Computed values

| formula | symmetry | theory | formation energy [eV atom⁻¹] | experiment |
|---|---|---|---|---|
| Hg2Zr5N4 | R-3m | r2SCAN | -1.4 | - |
| Ta<sub>9</sub>Th | No. 129 | r2SCAN | 0.1 | - |
| MnP-type platinum monogermanide | - | r2SCAN | -0.5 | formation enthalpy -91 kJ/mol, or -0.47 eV per atom (by direct synthesis calorimetry) |
| V2Co2B6H | Amm2 | r2SCAN | -0.4 | - |
| Re<sub>3</sub>TeSe<sub>4</sub> | No. 2 | r2SCAN+rVV10 | -0.4 | - |
| Mg2SiS4 | Fd-3m | r2SCAN | -1.2 | - |
| Fe3ZnAlB3 | Cmcm | r2SCAN | -0.2 | - |
| Cd<sub>2</sub>Cs<sub>3</sub>Cl<sub>2</sub>F<sub>5</sub> | No. 139 | PBEsol | -2.2 | - |
| AlRu<sub>2</sub>La<sub>2</sub> | No. 71 | r2SCAN | -0.4 | - |
| TbScCl6 | P42nm | r2SCAN+rVV10 | -2.6 | - |
| Zn<sub>4</sub>AuRh<sub>5</sub> | No. 123 | r2SCAN | -0.3 | - |
| Ga<sub>2</sub>Os<sub>2</sub>Ti | No. 139 | r2SCAN | -0.5 | - |